Computed values

TaNbC2 [P4/mmm] was studied in PBEsol, where its E_f equals -0.66 eV atom⁻¹.
NaTlO2 [R-3m] was studied in LDA, where its E_f equals -1.33 eV atom⁻¹.
Within LDA, the Ti-Ag compound Ti2Ag [I4/mmm, #139] is found to have an E_f of -0.10 eV atom⁻¹. Experimentally, Ti2Ag (I4/mmm) has a formation enthalpy of -6.901 kJ/mol (powder, direct synthesis calorimetry).
zinc-blende BP was studied in PET-OMat-S (machine-learned potential), where its E_f equals -0.42 eV atom⁻¹. Experiment gives it a formation enthalpy of -115.5 kJ/mol (cubic, 298 K).
lanthanum iodide (LaI2) [Fm-3m, #225] was studied in PBEsol, where its E_f equals -1.42 eV atom⁻¹.
Within PBE, HfZrCAs [P3m1] is found to have an E_f of -0.83 eV atom⁻¹.
the Cu-Ir compound CuIr [P4/mmm, #123] was studied in PET-OMAD-S (machine-learned potential), where its E_f equals 0.26 eV atom⁻¹.
Mo2NbCN2 [P3m1, #156] was studied in PBE, where its E_f equals -0.53 eV atom⁻¹.
yttrium scandium aluminum nitride (YScAl2N4) [P4mm, #99] was studied in PET-OMat-S (machine-learned potential), where its E_f equals -1.37 eV atom⁻¹.
Within PBE, the Ti-Cu-In compound Ti2CuIn [I4/mmm, #139] (remark: doubtful: it includes the strain energy of another functional's geometry) is found to have an E_f of -0.07 eV atom⁻¹.
TiMoCu2 [P4mm] was studied in MACE-MPA-0 (machine-learned potential), where its E_f equals 0.03 eV atom⁻¹.
antifluorite Mg2Sn [Fm-3m] was studied in LDA, where its E_f equals -0.23 eV atom⁻¹. In the lab, it shows a formation enthalpy of -19.25 kcal/mol, or -0.2783 eV/atom (298 K).
Within r2SCAN+SOC, NbTaRuC [P-6m2] (remark: doubtful: it includes the strain energy of another functional's geometry) is found to have an E_f of -0.46 eV atom⁻¹.
Within rev-vdW-DF2, sodium strontium arsenide (NaSrAs) [P-62m, #189] is found to have an E_f of -0.89 eV atom⁻¹.
Within WC, Ti4CN3 [P4/mmm, #123] is found to have an E_f of -1.71 eV atom⁻¹.
Within PBE, the Ni-Ru-Al compound NiRuAl2 [P4/mmm, #123] is found to have an E_f of -0.68 eV atom⁻¹.